crystal	space group	case	theory	remark	mean atomic volume [Å^3/atom]	measured
hexagonal Ca₄Nb₂O₉	P6₃/m, no. 176	-	DFT (PBEsol)	-	13.7	-
tetragonal GaN	P4₂/mnm, no. 136	-	r2SCAN+D3(BJ)	-	11.9	GaN (P63mc): volume 11.52 Å³/atom (diffraction)
Cd3In	Pm-3m	-	r2SCAN meta-GGA	-	22.7	-
tetragonal AgIn₃As₂S₂	P4̄m2, no. 115	at 1.5 GPa	HSE06 hybrid DFT	-	26.0	-
CuHg2GaTe3S	P1	-	DFT (PBEsol)	-	27.9	-
orthorhombic Ag₂CdGeS₂Se₂	Fmm2, no. 42	-	HSE06 hybrid DFT	-	24.9	-
tetragonal HfS	I4₁md, no. 109	under biaxial strain of -3% in the (001) plane	r2SCAN+SOC	-	16.4	-
MgZn2Ga2O6	R3m	-	optB88-vdW	-	11.6	-
Mo3SSe4Te	Cm	-2.4% biaxial strain in the (100) plane	GFN1-xTB (tight binding)	doubtful: it relaxed to a cell whose proportions differ from the given one's by over 8%	19.1	-
SnGe3C6	I-4m2	-	MACE-MPA-0 (machine-learned potential)	-	11.5	-
trigonal BaPbSO₆	P312, no. 149	-	HISS+SOC	-	14.2	-
rhombohedral Hg₄SSeTe₂	R3̄m, no. 166	at 1.5 GPa	PET-MAD-S 1.6 (machine-learned potential)	-	24.8	-
monoclinic Ca₄MgZnP₂As₂	Cm, no. 8	-	r2SCAN meta-GGA	-	23.7	-
rhombohedral Zn₂Pb₃S₃Se₂	R3̄m, no. 166	-	DFT (PBEsol)	-	22.4	-
cubic Li₃ScPd₄	Im3̄m, no. 229	-	DFT (PBEsol)	-	14.0	-
triclinic RbAuSe₂O₈	P1̄, no. 2	-	DFT (PBEsol)	-	16.7	RbAuSe2O8 (C2/m): volume 15.55 Å³/atom (diffraction)